{"compound": "orthorhombic Na₂MnO₄", "space_group": "Cmcm", "system": "double counting: following, bands: pbesol, kelvin: 600", "method": "PBEsol+DMFT at 600 K", "magnetic ions' share of the states at the poorer edge of the gap by DMFT, taken as 0 if there is no gap or a wide band sets it [%]": 0.00}
{"compound": "W2Ge", "space_group": "P21/m", "method": "DFT (r2SCAN)", "energy of formation [eV per atom]": 0.1}
{"compound": "alpha-B₆O", "method": "diffusion Monte Carlo on cohesion (with LDA's fixed nodes, against r2SCAN)", "correction by diffusion Monte Carlo to the cohesive energy [eV per atom]": -0.16}
{"compound": "triclinic Al₂GeSiTe₆", "space_group": "P1̄", "method": "r2SCAN+rVV10", "net moment [μB per atom]": 0.0}
{"compound": "AlVO4-type AlPO4", "space_group": "P-1", "experiment": "AlPO4 (P3221): electronic permittivity = 2.32 (in the basal plane, optical value quoted from Weber's handbook)", "method": "DFT (r2SCAN)", "electronic permittivity by r2SCAN": 2.70}
{"compound": "triclinic Cs₂MgV₈Si₁₆O₄₆", "space_group": "P1", "method": "r2SCAN+U+rVV10", "density [g/cm³]": 2.57, "energy above competing phases [meV/atom]": 55, "states at Fermi level [per eV per atom]": 0.08}
{"compound": "GaTiSbO6", "space_group": "P-421m", "system": "(110) surface", "method": "DFT (r2SCAN)", "surface energy [J/m²]": 1.1}
{"compound": "BaMoAgP3", "space_group": "Pm", "method": "DFT (r2SCAN)", "density [g/cm³]": 5.41, "energy above competing phases [meV/atom]": 76, "cohesive energy [eV/atom]": 4.11, "states at Fermi level [per eV per atom]": 0.20}
{"compound": "hexagonal NiTeO₃", "space_group": "P6₃", "method": "r2SCAN+U", "volume [Å³ per atom]": 14}
{"compound": "monoclinic Hg₂OS", "space_group": "P2₁/c", "method": "r2SCAN+rVV10", "volume [Å³ per atom]": 21}
{"compound": "tetragonal Co₂Be", "space_group": "I4/mcm", "system": "(332) slab", "method": "DFT (PBEsol)", "work function [eV]": 4.7}
{"compound": "orthorhombic ordered AlSb₀.₈P₀.₂", "space_group": "Cmc2₁", "method": "r2SCAN+rVV10", "density [g/cm³]": 3.99, "energy above competing phases [meV/atom]": 31, "cohesive energy [eV/atom]": 3.65}
{"compound": "trigonal Zr₅B₃", "space_group": "P3̄m1", "method": "DFT (r2SCAN)", "energy of formation [eV per atom]": -0.6}
{"compound": "orthorhombic NbV₂O₆", "space_group": "P2₁2₁2", "method": "r2SCAN+U", "energy of formation [eV per atom]": -2.7}
{"compound": "rhombohedral HfRu₂Te₆", "space_group": "R3̄m", "method": "r2SCAN+rVV10", "energy of formation [eV per atom]": -0.4}
{"compound": "CoAgGe", "space_group": "I4/mmm", "method": "DFT (r2SCAN)", "volume [Å³ per atom]": 15}
{"compound": "cubic Zn₃O(Se₂)(TeO₃)", "space_group": "P2₁3", "method": "r2SCAN+rVV10", "density [g/cm³]": 4.62, "energy above competing phases [meV/atom]": 225, "cohesive energy [eV/atom]": 3.40}
{"compound": "tetragonal Ti₇Tc₃O₂₀", "space_group": "I4₁md", "method": "r2SCAN+U", "remark": "the magnetic order is undecided", "net moment [μB per atom]": 0.0}
{"compound": "trigonal NiCuSi₂", "space_group": "P3̄m1", "method": "DFT (r2SCAN)", "volume [Å³ per atom]": 12}
{"compound": "CoPtGa2O6", "space_group": "Pnnm", "method": "hybrid DFT (HSE06)", "remark": "the magnetic order is undecided", "net moment [μB per atom]": 0.0}
{"compound": "orthorhombic Y₃PdH₅", "space_group": "Pmmm", "method": "DFT (r2SCAN)", "bulk modulus [GPa]": 91}
{"compound": "MnCoGe", "space_group": "P63mc", "experiment": "MnCoGe (hexagonal Ni2In-type, P63/mmc): ordered moment = 2.4 μB (for Mn, NMR); MnCoGe (orthorhombic TiNiSi-type, Pnma): saturation moment per atom = 1.287 μB (literature measurement)", "method": "DFT (r2SCAN)", "remark": "the magnetic order is undecided", "largest atomic moment [μB]": 3.60, "magnetisation [T]": 1.33, "size of the spin polarisation at Fermi level [%]": 14, "lead of parallel spins over the best other order [meV per magnetic atom]": 1.3}
{"compound": "Mo3N20", "space_group": "I41/amd", "system": "(101) surface", "method": "DFT (r2SCAN)", "work function [eV]": 4.1}
{"compound": "hexagonal LaNi", "space_group": "P6₃/mmc", "method": "DFT (r2SCAN)", "volume [Å³ per atom]": 23}
{"compound": "hexagonal Sc₃ZrN", "space_group": "P6₃/mmc", "method": "DFT (r2SCAN)", "remark": "the magnetic order is undecided", "largest atomic moment [μB]": 0.51, "magnetisation [T]": 0.00, "size of the spin polarisation at Fermi level [%]": 0.00, "lead of parallel spins over the best other order [meV per magnetic atom]": -1}
{"compound": "In2GeSe2", "space_group": "P3m1", "method": "r2SCAN+rVV10", "density [g/cm³]": 5.45, "energy above competing phases [meV/atom]": 1, "cohesive energy [eV/atom]": 3.47}
{"compound": "trigonal BiMoS₃", "space_group": "P3", "method": "r2SCAN+rVV10", "energy of formation [eV per atom]": -0.7}
{"compound": "tetragonal CuB₂O₄", "space_group": "I4₁/amd", "method": "r2SCAN+U", "bulk modulus [GPa]": 119}
{"compound": "monoclinic ZnGeSb₂", "space_group": "P2₁/c", "system": "(010) slab", "method": "r2SCAN+rVV10", "work function [eV]": 4.7}
{"compound": "tetragonal LaMn₂Si₂", "space_group": "I4/mmm", "system": "(105) slab", "method": "DFT (r2SCAN)", "surface energy [J/m²]": 1.4}
{"compound": "rhombohedral NaCa₃Mn₄Te₈", "space_group": "R3̄m", "system": "double counting: fixed, bands: r2scan, kelvin: 600", "method": "r2SCAN+DMFT at 600 K with a fixed double counting", "magnetic ions' share of the states at the poorer edge of the gap by DMFT, taken as 0 if there is no gap or a wide band sets it [%]": 0.00, "mean lasting moment of the Mn atoms by DMFT [μB]": 4.47}
{"compound": "trigonal Mg₂Al₂Se₅", "space_group": "P3̄m1", "method": "hybrid DFT (HSE06)", "computed least direct gap [eV]": 2.14, "computed band gap with spin-orbit coupling [eV]": 2.00}